In the lab, LaCuOS (P4/nmm) shows a band gap of 3.14 eV (tetragonal layered LaCuOS-type, powder, optical absorption edge).
Q: What does RPBE give for tetragonal LaCuOS (No. 129)?
A: The computed energy band gap is 1.70 eV.

Experiment gives Ti2SnC (P63/mmc) a bulk modulus of 152 GPa (MAX phase).
Q: What does PET-OMAD, Reuss's bound at 300 K, on a structure that the potential relaxed and DFT didn't give for Ti2SnC MAX phase?
A: The bulk modulus is 131 GPa.

As measured, GaS (P63/mmc) has a band gap of 2.5 eV.
Task: estimate the DD-RSH-CAM with spin-orbit coupling result for β-GaS (P63/mmc) (on the r2SCAN+rVV10 structure).
Answer: computed energy band gap 2.69 eV

Experiment gives YNi (Pnma) a = 7.12 Å (single crystal, single-crystal rotation and Weissenberg X-ray photographs, on the paper's own axes).
Q: What does DFT (PBEsol) give for FeB-type YNi (No. 62)?
A: The lattice parameter a is 7.008 angstrom, the lattice parameter b is 4.109 angstrom and the lattice parameter c is 5.373 angstrom.

Q: What does BLYP give for tetragonal BaCuSF (No. 129)?
A: The formation energy per atom is -2.12 eV/atom.

Task: estimate the PBE+U result for hexagonal BaMnO3 (No. 186).
Answer: computed minimum direct band gap 2.19 eV

As measured, CaMoO4 (I41/a) has a bulk modulus of 81 GPa (powellite, single crystal, 298 K, adiabatic).
Task: estimate the DFT (PBE) result for scheelite-type CaMoO4 (No. 88).
Answer: bulk modulus 73 GPa

When GeTe (distorted rock-salt, R3m) is measured, the refractive index is 6 (electronic part, low-frequency (long-wavelength) limit).
Task: estimate the RPBE result for beta-GeTe (remark: of the electrons alone, at long wavelengths).
Answer: optical index n 8.31 and birefringence 0.000

Task: estimate the AM05 result for GdRh2Si2 (I4/mmm).
Answer: formation energy per atom -1.18 eV/atom

Measurements on SrTa2O6 (Pnma) find a band gap of 4.4 eV (powder, diffuse-reflection absorption spectroscopy).
Q: What does G0W0@r2SCAN give for α-SrTa2O6 (at the r2SCAN geometry)?
A: The computed energy band gap is 5.33 eV.

Task: estimate the BLYP result for Ca(OH)2 (P-3m1) (remark: the highest of several in any direction).
Answer: LO phonon frequency at Γ 3700 1/cm

Experimentally, Cu4O3 (paramelaconite, I41/amd) has an optical gap of 1.75 eV (298 K, approximate, sputtered film, direct allowed transition assumed, Tauc plot).
Q: What does r2SCAN+rVV10 give for Cu4O3 (I41/amd)?
A: The computed energy band gap is 0.62 eV.